Task: estimate the BLYP+D3(BJ) result for 2H-SnS2 in P-3m1 (-0.8% biaxial strain in the (0001) plane) (remark: doubtful: it relaxed to a cell whose proportions differ from the given one's by over 8%).
Answer: E(ε) − E(0) 1.144 meV atom⁻¹ and mean in-plane stress σ_∥ (positive = tensile) -1.026 GPa

Task: estimate the PBE result for HfN₂Ti in Pmmn, no. 59 (-2% biaxial strain in the (001) plane).
Answer: minimum optical phonon frequency ω_min at the Γ point (imaginary modes negative) 124.6 cm^-1

Q: What does PET-OMat-S (machine-learned potential) give for Al₂GaIn₂P₅ in Cm, no. 8?
A: The V/N is 23 Å³/atom.

Task: estimate the PBEsol result for O₆Pb₂TiZr in P4/mmm, no. 123 (at 4.5 GPa).
Answer: theoretical lowest direct bandgap 1.602 eV

Task: estimate the PBEsol result for Co₃Mo₂Ni₃ in P4mm, no. 99 (remark: doubtful: it includes the strain energy of another functional's geometry).
Answer: formation energy 0.0 eV atom⁻¹

Task: estimate the PBE+D3(BJ) result for FK₃Te in Pm3̄m, no. 221 (-1.2% biaxial strain in the (001) plane).
Answer: conduction-band effective mass 0.28 m_0

Q: What does optB88-vdW give for a free-standing 2D crystal of SSeZr (remark: doubtful)?
A: The EA is 5.4 eV.

Task: estimate the PBEsol result for Li4PCl in R-3m (-1% biaxial strain in the (0001) plane) (remark: doubtful).
Answer: hole effective mass (harmonic mean over directions) 0.459 m_0

Task: estimate the PBEsol result for Co₃NPb in Pm3̄m, no. 221.
Answer: second-order elastic constant C44 70.47 GPa, maximum site-projected spin moment 0.948 μ_B, Drude plasma energy ħω_p averaged over directions 3.167 eV, direction-averaged ρλ 11.21 10⁻¹⁶ Ω m², ν (Hill average) 0.316 and longitudinal sound velocity v_l (polycrystalline) 4.828 km/s

Q: What does PBE give for CoInNiSm₂ in Pbam, no. 55?
A: The unit-cell edge length a is 7.340 Å, the unit-cell edge length b is 14.91 Å and the c lattice constant is 3.868 Å.

Q: What does PBE0@PBE give for CdF₈Mg₃ in Cmmm, no. 65?
A: The theoretical band gap E_g is 7.8 eV.

Task: estimate the PBE result for AlInO₃ in Cm, no. 8 (-1% biaxial strain in the (010) plane).
Answer: unit-cell edge length a 12.18 Å, unit-cell edge length b 3.196 Å, c lattice constant 5.908 Å, crystal density 5.521 g/cm^3, average distance from each atom to its closest neighbor 1.903 Å and minimum distance from O to its nearest neighbors 1.780 Å

Task: estimate the HSE06@PBE result for GeO₃Zn ilmenite (-0.5% biaxial strain in the (10-10) plane).
Answer: theoretical lowest direct bandgap 4.095 eV

Q: What does LDA give for EuPb₃ in Pm3̄m, no. 221 (remark: not the ground state; doubtful)?
A: The electronic density of states near the Fermi level (within about 0.2 eV) is 0.429 states/eV per atom, the Fermi velocity averaged over the Fermi surface is 3.952 10⁵ m/s and the spin polarisation near the Fermi level is 12.85 %.

Task: estimate the PBE result for double perovskite Cs2AgInF6 in Fm-3m (+1.5% uniaxial strain along [001]).
Answer: conduction-band effective mass 0.44 m_0

Q: What does MACE-MPA-0 (machine-learned potential) give for FeO in Fm3̄m, no. 225 (+1.6% biaxial strain in the (111) plane)?
A: The V/N is 11 Å³/atom.
In the lab, unstrained FeO (Fm-3m) shows a volume of 10.12 Å³/atom (298 K, diffraction).

Q: What does PBE give for Ni₃Si₈V in Cmmm, no. 65?
A: The electronic density of states near the Fermi level (within about 0.4 eV) is 0.437 states/eV per atom.

Q: What does PBEsol give for MgO₂Zn in P4̄m2, no. 115 (at 5 GPa)?
A: The theoretical band gap E_g is 2.0 eV.
As measured, Mg0.5Zn0.5O (alloy) has a band gap of 4.5 eV (film).

Q: What does PET-OMat-S+D3(BJ) (machine-learned potential) give for AlNa₃P₂ in C2/c, no. 15 (-4.5% biaxial strain in the (001) plane, other dimensions held)?
A: The E(ε) − E(0) is 19.85 meV atom⁻¹ and the mean in-plane stress σ_∥ (positive = tensile) is -3.768 GPa.

Q: What does rigid-ion Morse (force field) give for cubic O₃SrTi (-3% biaxial strain in the (001) plane)?
A: The V/N is 12 Å³/atom.
Experimentally, unstrained O3SrTi (Pm-3m) has a volume of 11.91 Å³/atom (diffraction).

Q: What does rVV10 give for CoGeNiSi in P2₁, no. 4?
A: The electronic density of states near the Fermi level (within about 0.2 eV) is 0.475 states/eV per atom.

Q: What does PBEsol give for InN₂Sc in P4/mmm, no. 123 (+1.5% uniaxial strain along [001])?
A: The minimum optical phonon frequency ω_min at the Γ point (imaginary modes negative) is 150.6 cm^-1.

Q: What does PBE+D3 give for Al₂B₂N₃P in Pmm2, no. 25?
A: The hole effective mass (harmonic mean over directions) is 1.339 m_0.

Task: estimate the HSE06 result for cubic CsMnF3 in Pm-3m (on the lattice of CsCdF3).
Answer: magnetic moment per atom 1.0 Bohr magnetons per atom